Computed values

Ga4ZnTi5 in P4/mmm / r²SCAN (remark: metallic, and in good metals electrons carry most of the heat) / bulk/shear modulus ratio 1.63 / longitudinal sound velocity 6.01 km s⁻¹ / shear wave velocity 3.49 km s⁻¹ / vm 3.87 km s⁻¹ / Debye temperature (ΘD) 463 K / κ_min 1.2 W/m·K
MnMoTi2 in P4/mmm / r²SCAN / average QTAIM atomic volume of Ti 11.2 Å^3 / average QTAIM atomic volume of Mo 21.6 Å^3 / average QTAIM atomic volume of Mn 18.6 Å^3
In4RhNiBa2 in Amm2 / r²SCAN / mean atoms-in-molecules (AIM) charge on Ba 1.18 e / mean atoms-in-molecules (AIM) charge on Ni -0.67 e / mean atoms-in-molecules (AIM) charge on Rh -1.06 e / mean atoms-in-molecules (AIM) charge on In -0.16 e
Sn2La6Ge in Amm2 / r²SCAN / mean atoms-in-molecules (AIM) charge on La 0.95 e / mean atoms-in-molecules (AIM) charge on Sn -1.87 e / mean atoms-in-molecules (AIM) charge on Ge -1.94 e
SrTlLiO3 in P21/m / r²SCAN / hole effective mass along [101] 1.7 m0 / hole effective mass along [010] 3.5 m0 / hole effective mass along [10−1] 6.4 m0
Pr4K5Si4O16F in I-4 / r²SCAN / bulk/shear modulus ratio 2.19 / longitudinal sound velocity 5.93 km s⁻¹ / shear wave velocity 3.16 km s⁻¹ / vm 3.53 km s⁻¹ / Debye temperature (ΘD) 435 K / κ_min 1.2 W/m·K
Sc2Sr2O5 in P4/mmm / r²SCAN shifted to the HSE06 gap / n∞ 1.92 / high-frequency dielectric constant ε∞ 3.69 / refractive index at a wavelength of 589 nm 1.96 / zero-frequency electronic birefringence Δn(0) 0.014 / Δn(589 nm) 0.015 / Abbe number Vd 35
Al3CuNi2Sc3 in P-62m / r²SCAN / B0 114 GPa
Ag2Cr3TaS8 in Pmna / r²SCAN shifted to the HSE06 gap / calculated absorption onset energy minus bandgap 0.14 eV / absorption threshold for vertical transitions at α = 10 μm⁻¹ 1.69 eV / absorption coefficient at 589 nm from direct transitions 22 per μm / η_max of an ideal 0.5 μm thick solar cell (direct transitions only) 27.5 %
Cu3MgP2 in C2/m / r²SCAN / volume-normalised absorption cross-section of a small spherical particle in water over 400–700 nm 10 μm²/μm³ / volume-normalised absorption cross-section of a small spherical particle in water over 700–1350 nm 6.1 μm²/μm³
Ir2CoTe6 in C2/m / r²SCAN / fractional change in magnetic moment per fractional change in volume 4.98 / bulk modulus (K) 77.2 GPa
GeIrSe in P21/c / r²SCAN / mh* (8° from a*) 0.23 m0 / hole effective mass along [010] 0.67 m0 / effective mass of holes at 8° to the c-axis 0.86 m0
CaRuRhB2 in I-4m2 / r²SCAN / mean atoms-in-molecules (AIM) charge on Ca 1.45 e / mean atoms-in-molecules (AIM) charge on Ru -0.44 e / mean atoms-in-molecules (AIM) charge on Rh -0.58 e / mean atoms-in-molecules (AIM) charge on B -0.22 e
EuN3O9 in P21/c / r²SCAN+rVV10 / B0 24 GPa
Rb2SbO6H5 in P-1 / r²SCAN / 4p orbital population per Rb atom (occupied states) 6.0 / barycentre of the filled part of the Rb 4p band referenced to the valence band edge Ev -8.73 eV / 5s orbital population per Sb atom (occupied states) 0.8 / barycentre of the filled part of the Sb 5s band referenced to the valence band edge Ev -8.28 eV / 5p orbital population per Sb atom (occupied states) 1.2 / barycentre of the filled part of the Sb 5p band referenced to the valence band edge Ev -4.70 eV
IrTe5 in C2/m / r²SCAN+rVV10 / spectral width of the indefinite-permittivity range 0.00 eV / average interband contribution to Im(ε) in the 800–2500 nm range 43
Pu2LiKTe4 in Cmcm / r²SCAN+rVV10 / Li–Te nearest-neighbor distance 2.71 angstrom / Pu–Te nearest-neighbor distance 3.13 angstrom / K–Te nearest-neighbor distance 3.48 angstrom
PaCo2Ba2O6 in R-3m / r²SCAN+U / Vzz(Ba) 1.33 ×10²¹ V/m² / asymmetry parameter of the electric field gradient at Ba 0.00 / Ba quadrupolar coupling magnitude 7.59 MHz / highest nuclear quadrupole resonance frequency of barium 3.80 MHz / Vzz(Co) -1.27 ×10²¹ V/m² / asymmetry parameter of the electric field gradient at Co 0.00
Sn3CaSe4 in Cmmm, Mössbauer hyperfine parameters of 119Sn / r²SCAN+rVV10 / site-averaged isomer shift δIS (CaSnO3 or SnO2 reference) 3.81 mm/s
Ba2O2F6 in P-1 / r²SCAN / first-neighbor distance r(O–O) 1.15 angstrom / first-neighbor distance r(F–F) 1.95 angstrom / O–F nearest-neighbor distance 2.05 angstrom / Ba–F nearest-neighbor distance 2.60 angstrom
KH3F4 in R-3c / r²SCAN / ΔHf -2.08 eV per atom [measured: formation enthalpy -1577 kJ/mol (298.15 K, National Bureau of Standards evaluated thermochemical data)]
InScBa2S5 in Cmc21 / r²SCAN+rVV10 / DOS effective mass md* of the conduction band 0.73 m0 / effective density of states for electrons at room temperature 1.6e+19 cm⁻³ / energy separation between the two lowest conduction bands 0.19 eV / effective mass (holes) 1.9 m0 / valence band DOS mass 2.4 m0 / effective density of states in the valence band at room temperature 9.1e+19 cm⁻³
SmO2H2Br in P21/m / r²SCAN+rVV10 / ΔHf -2.23 eV per atom
LaMgNi2 in P63/mmc / r²SCAN / Vzz(La) -2.94 ×10²¹ V/m² / asymmetry parameter of the electric field gradient at La 0.00 / La quadrupolar coupling magnitude 14.7 MHz / highest nuclear quadrupole resonance frequency of lanthanum 3.14 MHz / Vzz(Mg) 3.06 ×10²¹ V/m² / asymmetry parameter of the electric field gradient at Mg 0.00